PET-MAD-S 1.6 (machine-learned potential) run on TiVGeSi3 in C2 finished: bulk modulus = 144 GPa
DFT (PBEsol) run on cubic Zn₄SnSiO₈ in F4̄3m finished: bulk modulus = 176 GPa
EAM (force field) run on orthorhombic Fe₂CoNi in Pmmm finished: bulk modulus = 140 GPa
PET-MAD-S 1.6+D3(BJ) (machine-learned potential) run on monoclinic Cd₂SbPS₆ in Cm finished: bulk modulus = 31 GPa
DFT (PBEsol) run on Cd3ZnSe2Te2 in Cmm2 finished: bulk modulus = 49 GPa
SevenNet-l3i5 (machine-learned potential) run on tetragonal Li₂CaSi in P4/mmm finished: bulk modulus = 33 GPa
rigid-ion Morse (force field) run on Mg2SiGeO6 in Cm finished: bulk modulus = 133 GPa
EAM (force field) run on trigonal FeCoNi in P3m1 finished: bulk modulus = 156 GPa [expt.: FeCoNi (alloy, Fm-3m): bulk modulus = 177 GPa (from single-crystal sound velocities)]
optB88-vdW run on tetragonal CdPbSe₂ in P4/mmm finished: bulk modulus = 50 GPa
MACE-MPA-0 (machine-learned potential) run on monoclinic MgHgO₂ in C2 finished: bulk modulus = 96 GPa
PET-OMat-S (machine-learned potential) run on ScNbC2 in R-3m finished: bulk modulus = 221 GPa
PET-OMat-S+D3(BJ) (machine-learned potential) run on rhombohedral InGa₂Al₂P₅ in R3m finished: bulk modulus = 79 GPa